Calculated properties

Cd3Mg4O7 [Imm2] was studied in SevenNet-0 (machine-learned potential), where its VRH shear modulus G equals 33.11 GPa, its isotropic Young's modulus in the Voigt–Reuss–Hill (VRH) scheme equals 89.75 GPa, its VRH Poisson's ratio equals 0.355, its longitudinal wave velocity of the polycrystalline aggregate equals 5.683 km s⁻¹, its transverse acoustic velocity v_T in polycrystalline form equals 2.691 km s⁻¹ and its Debye characteristic temperature from elastic data equals 372.4 K.
A two-dimensional (2D) nanosheet of Bi1 Fe1 Sb1 Te4 was studied in DFT (PBEsol), where its magnetic moment equals 0.55 μB/atom.
In3 Li1 [No. 221] was studied in DFT (r2SCAN), where its calculated bandgap equals 0.00 eV.
Pb3ZrTi2O9 [Pmm2] (-0.75% uniaxial strain along [100]) was studied in DFT (PBEsol), where its volume equals 13.3 Å³ per atom.
Within PET-OMat-S+D3(BJ) (machine-learned potential), zinc-blende ZnS [F-43m] (-2.4% biaxial strain in the (001) plane) is found to have an energy relative to the unstrained structure of 6.723 meV/atom and a mean in-plane stress (negative in compression) of -2.372 GPa.
Cs1 Li1 O6 Ta2 [No. 160] was studied in PBE0@PBE, where its calculated bandgap equals 5.37 eV.
Within PET-MAD-S 1.6 (machine-learned potential), Na2 Pb1 S4 Sr1 [No. 121] is found to have a bulk modulus B of 30 GPa.
In experiments on unstrained Si3N4 (P63/m), a = 7.604, c = 2.906 Å (295 K, diffraction). In experiments on unstrained Si3N4 (β, P63/m), the density is 3.2 g/cm³ (whisker). beta-Si3N4 [P63/m] (-0.8% biaxial strain in the (0001) plane) was studied in DFT (PBEsol), where its cell length a equals 7.566 Å, its lattice constant c equals 2.921 Å, its density equals 3.217 g/cm³, its mean nearest-neighbour (NN) spacing equals 1.727 Å, its shortest center-to-vertex distance in the N coordination polyhedron equals 1.724 Å and its longest N bond length in the first coordination shell equals 1.737 Å.
CoNiAl [I4mm] (+3% uniaxial strain along [110]) was studied in DFT (PBE), where its volume equals 11.8 Å³ per atom.
Within EAM (force field), Co3 Fe1 [No. 221] (using the Pt3Fe cell parameters) is found to have a VRH shear modulus G of 32.46 GPa, an isotropic Young's modulus in the Voigt–Reuss–Hill (VRH) scheme of 85.48 GPa, a stiffness matrix element C11 of 105.4 GPa, a stiffness matrix element C12 of 63.86 GPa, a stiffness matrix element C44 of 43.82 GPa and a VRH Poisson's ratio of 0.317.
Al2 In1 N4 Y1 [No. 111] was studied in hybrid DFT (HSE06), where its calculated minimum vertical band gap equals 3.150 eV.
Within PBE+rVV10L, NbSnSe4 [P2/m] (on the lattice of NbSnS4) is found to have a near-Fermi-level density of states (DOS, window half-width ≈ 0.2 eV) of 0.404 states/eV per atom.
Within DFT (r2SCAN), La2Ag17 [R-3m] (on the lattice of La2Zn17) is found to have a near-Fermi-level density of states (DOS, window half-width ≈ 0.4 eV) of 0.415 states/eV per atom.
Experimentally, Si0.75Ge0.25 (diamond-type random alloy, Fd-3m) has a highest zone-centre phonon of 502 cm⁻¹ (film, 300 K, Raman scattering). Ge1 Si3 [No. 187] ((11-20) biaxial strain, ε = -0.75%) was studied in Tersoff (force field) (remark: without LO-TO splitting), where its ω_max(Γ) equals 530 cm^-1.
Within MACE-MPA-0 (machine-learned potential), As1 Ga6 P5 [No. 25] ((100) biaxial strain, ε = +0.8%) is found to have an energy relative to the unstrained structure of 1.325 meV/atom and a mean in-plane stress (negative in compression) of 1.244 GPa.
Within SCAN, H1 Pb1 Sb1 Sn1 [No. 38] (using the PbSnSbF cell parameters) is found to have a near-Fermi-level density of states (DOS, window half-width ≈ 0.2 eV) of 0.374 states/eV per atom and a mean Fermi speed of 8.117 10⁵ m/s.
Co3 Pd1 [No. 187] was studied in WC, where its calculated bandgap equals 0.00 eV.
Li1 Na1 Nb1 O6 Ta1 [No. 5] (-1.5% [001] uniaxial strain) was studied in DFT (PBE), where its calculated minimum vertical band gap equals 3.913 eV.
Experiment gives unstrained LiTaO3 (R3c) a smallest direct gap of 4.9 eV (298 K). ferroelectric lithium metatantalate [No. 161] (-0.8% [0001] uniaxial strain) was studied in HSE06@PBE, where its calculated minimum vertical band gap equals 5.761 eV.
Within DFT (r2SCAN), O6 Pb1 Sr1 Ti2 [No. 123] is found to have a cell length a of 3.926 Å, a lattice constant c of 7.858 Å, a density of 6.673 g/cm³ and a mean nearest-neighbour (NN) spacing of 2.121 Å.
Hg3 Pb3 S2 Se4 [No. 99] was studied in DFT (r2SCAN), where its density equals 8.571 g/cm³, its mean nearest-neighbour (NN) spacing equals 2.803 Å, its cell length a equals 4.223 Å, its lattice constant c equals 17.42 Å and its average distance from the Hg site to its 6 nearest neighbors equals 2.925 Å.
As measured, Ga3 Pt2 (P-3m1) has a volume of 15.95 Å³/atom (diffraction). Within DFT (PBE), Ga3 Pt2 [No. 164] is found to have a volume of 17.0 Å³ per atom.
monoclinic cobalt monogermanide ((001) biaxial strain, ε = +0.8%) was studied in PET-MAD-S 1.6 (machine-learned potential), where its energy relative to the unstrained structure equals 1.567 meV/atom and its mean in-plane stress (negative in compression) equals 2.356 GPa.
Within revPBE, CoNi2Si6 [I4/mmm] (+2% uniaxial strain along [100]) is found to have a near-Fermi-level density of states (DOS, window half-width ≈ 0.2 eV) of 0.178 states/eV per atom and an energy relative to the unstrained structure of 2.817 meV/atom.
Within rev-vdW-DF2, B2 C1 Hg1 Sn1 [No. 31] (using the HgB2CGe cell parameters) is found to have a near-Fermi-level density of states (DOS, window half-width ≈ 0.2 eV) of 0.306 states/eV per atom.
In experiments on unstrained Sc2MnS4 (cubic spinel, Fd-3m), the ordered moment is 5.27 μB (single crystal, for Mn, 1.38 K, single-crystal neutron diffraction refinement). Within DFT (r2SCAN), Sc2MnS4 [Fd-3m] (+1.6% uniaxial strain along [001]) is found to have a max. atomic spin moment m_s of 4.369 μ_B.
Al2 Ga2 In1 N6 Sc1 [No. 8] ((100) biaxial strain, ε = -0.5%) was studied in DFT (PBEsol), where its energy relative to the unstrained structure equals 0.596 meV/atom and its mean in-plane stress (negative in compression) equals -1.453 GPa.
LaAu2 [Imma] was studied in SCAN, where its calculated bandgap equals 0.00 eV.
Within DFT (r2SCAN), Ag1 Al1 Co1 [No. 156] ((0001) biaxial strain, ε = +0.8%) is found to have a magnetic moment of 0.51 μB/atom.
Within DFT (LDA), Mn2CoNi [Pmmm] (remark: doubtful: it includes the strain energy of another functional's geometry) is found to have a heat of formation of 0.00 eV atom⁻¹.
Within DFT (PBE), Al1 Ga1 N2 [No. 156] (+1% [1-100] uniaxial strain) is found to have a harmonic mean of the directional hole effective masses of 0.610 m_0, an energy relative to the unstrained structure of 0.995 meV/atom and a uniaxial stress (tension positive) of 2.967 GPa.
Within DFT (PBE), GeBiSbTe4 [C2/m] (-2% biaxial strain in the (001) plane) (remark: doubtful: the average over energy may be far from the value at the Fermi level itself, and can even change the other way) is found to have a near-Fermi-level density of states (DOS, window half-width ≈ 0.4 eV) of 0.448 states/eV per atom.